Calculated properties

A 2D sheet of C (in-plane strain: +3%, biaxial) was studied in rSCAN, where its E_strain equals 58.84 meV atom⁻¹ and its average in-plane stress (tensile positive) equals 11.33 N/m.
Within LDA, CdCl2-type CoCl2 (biaxial ε∥ = -1.5%, (0001) plane) is found to have a calculated E_gap of 0.00 eV. As measured, unstrained CoCl2 (R-3m) has an optical gap of 3.35 eV (single crystal, charge-transfer absorption edge).
Within r2SCAN, HfNb2CN2 in P3m1 (shear strain of +4.5% between the [1-100] and [0001] directions) is found to have a mean distance to the closest neighbouring atom of 2.179 Å, a d_min(C–first shell) of 2.195 Å and a longest C–X distance (X = first-shell neighbor) of 2.268 Å.
Within PBE+D3(BJ), NbWS4 in P-6m2 (biaxial ε∥ = +1%, (0001) plane) is found to have a lattice constant a of 3.256 Å, a unit cell dimension c of 11.96 Å, a calculated density of 6.123 g/cm3, a mean distance to the closest neighbouring atom of 2.442 Å, a d_min(Nb–first shell) of 2.455 Å and a longest Nb–X distance (X = first-shell neighbor) of 2.455 Å.
Within PBEsol, CsLiSe2 in P63/mmc is found to have an electron band mass of 0.52 mₑ.
Nb2RuCo in P4/mmm was studied in PBEsol (remark: not the ground state), where its lowest zone-center optical phonon frequency (negative if imaginary) equals 51.44 cm^-1.
Within PBEsol, ZrVSiGe in Pmm2 (biaxial ε∥ = +2.4%, (001) plane) is found to have a lattice constant a of 3.580 Å, a cell parameter along the b axis of 4.021 Å, a unit cell dimension c of 4.491 Å, a calculated density of 6.238 g/cm3, a mean distance to the closest neighbouring atom of 2.688 Å and a longest Ge–X distance (X = first-shell neighbor) of 2.864 Å.
Hg3Zn3SSe5 in P3m1 was studied in Stillinger-Weber (force field), where its lowest zone-center optical phonon frequency (negative if imaginary) equals 26.74 cm^-1.